Computed values

Compound & Symmetry & Case & Functional & Remark & Result & lab value \\
\hline
SrO2 & C2/c & - & BEEF-vdW & - & average volume per atom 15.9 Å3/atom & SrO2 (I4/mmm): volume = 13.76 Å³/atom (diffraction) \\
θ-Al2O3 & C2/m & +2% biaxial strain in the (001) plane, other dimensions held & DFT-r2SCAN & - & static εr 8.8 & unstrained Al2O3 (phase not stated): static permittivity = 9 \\
As4 Cd2 Ge1 Si1 & I-4 & - & SG4 & - & calculated Eg^dir 0.213 eV & - \\
Ag3 F2 H1 & P-3m1 & - & LAK & doubtful: it includes the strain energy of another functional's geometry & enthalpy of formation -0.89 eV/atom & - \\
F2 Fe2 O1 Se2 Sr2 & I4/mmm & - & PBEsol+SOC & - & calculated bandgap energy 0.00 eV & - \\
Ga2 Nb3 & P4/mbm & - & DFT-PBEsol & - & enthalpy of formation -0.41 eV/atom & - \\
F6 Hf1 Li1 Tl1 & P312 & - & HSE06+BSE & - & ground-state direct-exciton binding energy 1.467 eV; photon energy of the first optically allowed exciton resonance 5.510 eV; n at 589 nm including e–h interaction 1.678 & - \\
Bi2S3 & R-3m & - & MN12-SX & - & calculated bandgap energy 1.60 eV & Bi2S3 (orthorhombic, Pnma): band gap = 1.3 eV \\